Simulation summary

r2SCAN+D4 gives Hf2S (P6_3/mmc, no. 194) a V/N of 19.3 Å3/atom.
HSE predicts that LiCuThSe3 (Cmcm, no. 63) has a V/N of 24.1 Å3/atom.
r2SCAN+rVV10 predicts that Zn(OH)2 (R-3m, no. 166) has a V/N of 8.2 Å3/atom. In the lab, Zn(OH)2 (P212121) shows a volume of 10.66 Å³/atom (120 K, diffraction).
r2SCANh gives KAuO2 (Cmce, no. 64) a V/N of 16.3 Å3/atom. In the lab, KAuO2 (Pmmm) shows a volume of 15.75 Å³/atom (diffraction).